When SrLa2O4 [C2/m, no. 12] is calculated with r2SCAN+D3(BJ), the average nearest-neighbor distance at the 4-coordinate La site is 2.374 Å.

When α-BiFeO3 is calculated with HSE06, the calculated bandgap energy is 3.51 eV.

We ran GFN1-xTB (tight binding) on ordered BeTe0.5Se0.5 [Cmmm, no. 65] and found that its shear sound speed (polycrystalline) is 3.312 km/s and its θD from elastic constants is 401.2 K.

When Ti3NbC2N2 [Pmm2] is calculated with rVV10, the magnetic moment per atom is 0.08 Bohr magnetons per atom.

When CoCu7 [Fm-3m, no. 225] is calculated with PET-OMat-S (machine-learned potential) (remark: not the ground state), the longitudinal acoustic velocity (polycrystalline average) is 4.923 km/s, the shear sound speed (polycrystalline) is 2.426 km/s and the θD from elastic constants is 357.5 K.

We ran HSE06 on Ta2Ti3C2N3 [P3m1, no. 156] (at the lattice parameters of Ta2Mo3C2N3) and found that its density of states N(E) averaged over approximately EF ± 0.2 eV is 0.322 states/eV per atom, its spin polarisation in the vicinity of the Fermi level is 49.25 % and its highest spin moment of any atom is 0.612 Bohr magnetons.

We ran PET-OMat-S+D3(BJ) (machine-learned potential) on ordered In0.5Al0.5S [P-1, no. 2] and found that its ΔHf is -0.89 eV atom⁻¹.

When TaAl2 [P6/mmm, no. 191] (at the lattice parameters of ZrAl2) is calculated with SevenNet-l3i5 (machine-learned potential) (remark: without LO-TO splitting), the highest-frequency Γ mode without LO–TO splitting is 401 cm^-1.

When Zn3Hg3Se5Te [P3m1] is calculated with PET-OMAD-S (machine-learned potential), the softest optical mode frequency at q = 0 (negative if unstable) is 17.58 cm^-1.

When ordered Mg0.5Cd0.25Zn0.25Se [P-42m, no. 111] (at the lattice parameters of Mg2CdZnS4) is calculated with HSE06, the calculated bandgap energy is 3.23 eV.

We ran GAM on SrPb4Se5 [Immm] and found that its ΔHf is -0.70 eV atom⁻¹.

When AuAlSe2 [P42/m, no. 84] is calculated with DD-PBE0+SOC, the calculated smallest valence-to-conduction band gap at the same k-point is 4.342 eV.

We ran PBEsol on ordered Cd0.25Mg0.75O [R3m, no. 160] and found that its ΔHf is -2.19 eV atom⁻¹.

When K2Li2ZrSe4 [C2/m, no. 12] is calculated with PBEsol (remark: without LO-TO splitting), the highest-frequency Γ mode without LO–TO splitting is 421 cm^-1.

When YRhNiB2C [I-4m2] is calculated with HSE12s, the density of states N(E) averaged over approximately EF ± 0.2 eV is 0.169 states/eV per atom.

When Al2WO6 [P-31m, no. 162] is calculated with LDA (remark: doubtful: it includes the strain energy of another functional's geometry), the ΔHf is -2.99 eV atom⁻¹.

We ran LDA on RhNbO4 [Cmmm] and found that its volume is 10.9 Å³ per atom.

We ran PBEsol on BaCuZn2 [R3m, no. 160] and found that its ρ0λ averaged over transport directions is 13.25 10⁻¹⁶ Ω m², its bulk resistivity × MFP, basal plane is 11.44 10⁻¹⁶ Ω m², its bulk resistivity × MFP, c direction is 19.38 10⁻¹⁶ Ω m² and its Poisson's ratio νH in the Hill approximation is 0.345.

We ran r2SCAN+SOC on Al2SbBi [P-4m2, no. 115] and found that its volume is 30.8 Å³ per atom.

Experiment gives LaFeO3 (Pnma) an ordered moment of 4 μB (for Fe, 290 K, neutron powder diffraction). We ran r2SCAN+SOC on cubic perovskite LaFeO3 and found that its density of states N(E) averaged over approximately EF ± 0.4 eV is 0.301 states/eV per atom, its highest spin moment of any atom is 3.669 Bohr magnetons and its highest atom-resolved orbital moment mL in absolute value is 0.037 Bohr magnetons.

We ran PBEsol on Ba3InN [Pm-3m] and found that its volume is 33.0 Å³ per atom.

We ran HISS on CsKH2S2 [Pm] (+1% biaxial strain in the (100) plane) and found that its calculated bandgap energy is 4.57 eV.

We ran HSE03 on SrNi [P63/mmc, no. 194] (at the lattice parameters of BaNi) and found that its softest optical mode frequency at q = 0 (negative if unstable) is 30.24 cm^-1.

We ran r2SCAN on Na2Cu2HfTe4 [C2/m, no. 12] and found that its density is 6.182 g cm⁻³, its avg. NN distance rNN is 2.781 Å, its lattice constant a is 15.33 Å, its unit cell dimension b is 4.119 Å, its lattice parameter c is 7.994 Å and its lattice angle β of the conventional cell is 113.4 °.

We ran AM05 on Cr4N [Cmmm] and found that its density of states N(E) averaged over approximately EF ± 0.2 eV is 1.062 states/eV per atom.

When TiCu3 [Pmmn, no. 59] (ε_[100] = -1%, uniaxial) is calculated with PET-OMAD-S (machine-learned potential), the softest optical mode frequency at q = 0 (negative if unstable) is 103.6 cm^-1.

We ran revTPSS on SrAg3Si2 [P6/mmm, no. 191] and found that its ΔHf is -0.08 eV atom⁻¹.

We ran HSE06 on ordered In0.5Ga0.25Al0.25Se [C2, no. 5] and found that its ΔHf is -0.61 eV atom⁻¹.

When SrPtZn [P4/nmm, no. 129] is calculated with sX-LDA, the density of states N(E) averaged over approximately EF ± 0.2 eV is 0.305 states/eV per atom.

We ran PET-OMAD-S (machine-learned potential) on SrMg2PtGa [I4mm] and found that its VRH shear modulus G is 20.34 GPa, its Young's modulus (Voigt–Reuss–Hill average) is 53.96 GPa, its C11 is 67.99 GPa, its C12 is 37.60 GPa, its C13 is 44.96 GPa and its C33 is 80.30 GPa.

Measurements on unstrained HfO2 (phase not stated) find a smallest direct gap of 5.9 eV. When tetragonal HfO2 (biaxially strained by -1.2% in the (100) plane) is calculated with HISS, the calculated smallest valence-to-conduction band gap at the same k-point is 7.187 eV, the energy relative to the unstrained structure is 3.502 meV per atom and the direction-averaged in-plane stress σip (positive for tension) is -4.339 GPa.

We ran r2SCAN on AuAlS2 [R-3m, no. 166] (biaxially strained by +2% in the (0001) plane) and found that its calculated smallest valence-to-conduction band gap at the same k-point is 2.519 eV.